formula; space group; system; lab value; functional; remark; result
WMo3Se2Te6; P3m1; +1.5% [1-100] uniaxial strain; -; rev-vdW-DF2; doubtful; electron effective mass m* 0.83 mₑ
In3GaN4; P-43m; (001) in-plane biaxial strain of +0.75%; -; PET-OMat-S+D3(BJ) (machine-learned potential); -; "strain-induced change in total energy 0.855 meV/atom; average of the two in-plane principal stresses (tension taken as positive) 1.244 GPa"
Cs2AuGaI6; P4/mmm; -; -; GGA-PBE; -; volume per atom 41 A^3/atom
SrCrBO4; Ccc2; -; -; PBE+U; -; magnetic moment 0.4 μ_B/atom
GaAlAsSb; R3m; -; -; GGA-PBEsol; -; hole conductivity effective mass (directional harmonic mean) 0.110 mₑ
Bi3SbTe6; Cm; (100) in-plane biaxial strain of -2%; -; GFN1-xTB (tight binding); -; volume per atom 30 A^3/atom
CdZn4S4Se; R3m; (0001) in-plane biaxial strain of +1.5%; -; GGA-PBE; -; hole conductivity effective mass (directional harmonic mean) 0.342 mₑ
zinc-blende BP; F-43m; -2% [110] uniaxial strain; unstrained BP (zinc blende, F-43m): highest zone-centre phonon 794 cm⁻¹ (300 K, Raman scattering); PBE+D3(BJ); without LO-TO splitting; highest optical phonon frequency at Γ 852 cm^-1
HfSSe; P3m1; P3m1-type order, 38% pairs of dissimilar atoms; -; MACE-MPA-0+D3(BJ) (machine-learned potential); -; ΔEf -1.5 eV/atom
HfZrGe2O8; Amm2; -; -; GGA-PBEsol; -; volume per atom 10 A^3/atom
SnO2; P4_2/nmc; -; SnO2 (P42/mnm): band gap 3.6 eV (300 K, optical); mBJ; -; theoretical smallest direct gap 2.472 eV
Cd2Sn2S3Te; P3m1; -; -; PBE+D3(BJ); -; average DOS within approximately ±0.2 eV of the Fermi level 0.065 states/eV per atom
Ti2VCN2; P3m1; -; -; GGA-PBEsol; doubtful: it includes the strain energy of another functional's geometry; ΔEf -1.4 eV/atom
Zn2SeTe; P3m1; -; -; GGA-PBEsol; -; ΔEf -0.5 eV/atom
B4N3P; P-6m2; -; -; GFN1-xTB (tight binding); doubtful: it relaxed to a cell whose proportions differ from the given one's by over 8%; "polycrystalline shear modulus in the Voigt-Reuss-Hill approximation 46.02 GPa; isotropic Young's modulus in the Voigt–Reuss–Hill (VRH) scheme 122.3 GPa; elastic constant C11 604.0 GPa; elastic constant C12 339.0 GPa; elastic constant C13 9.30 GPa; elastic constant C33 22.47 GPa"
β-GeTe; -; -; -; B3LYP; doubtful: the step to a band edge, which was taken from another method's bands, may not hold here; theoretical smallest direct gap 0.802 eV